First-principles data

According to PBEsol, GaB2P3 (P3m1) has a mean atomic volume of 14.1 Å^3/atom.

According to LDA, W2V2CN3 (Cmmm) has a mean atomic volume of 9.3 Å^3/atom.

At the HSE06 level, niobium sulfide (NbS) (P-6m2) (ε_biax = +1% in the (10-10) plane) shows a mean atomic volume of 15.4 Å^3/atom. In the lab, unstrained NbS (P-6m2) shows a volume of 15.55 Å³/atom (diffraction).

According to PET-OMAD-S (machine-learned potential), Pb3CdSTe3 (Amm2) has a mean atomic volume of 31.6 Å^3/atom.

According to PBEsol, palladium copper antimonide (PdCuSb2) (P-3m1) has a mean atomic volume of 19.6 Å^3/atom.

According to vdW-DF, Si2CGe (Pmm2) has a mean atomic volume of 16.7 Å^3/atom.

At the PBEsol+U level, scandium lithium oxide (ScLiO2) (P63/mmc) shows a mean atomic volume of 12.3 Å^3/atom.

At the BEEF-vdW level, indium gallium arsenide (In2Ga3As5) (I-4m2) shows a mean atomic volume of 26.5 Å^3/atom.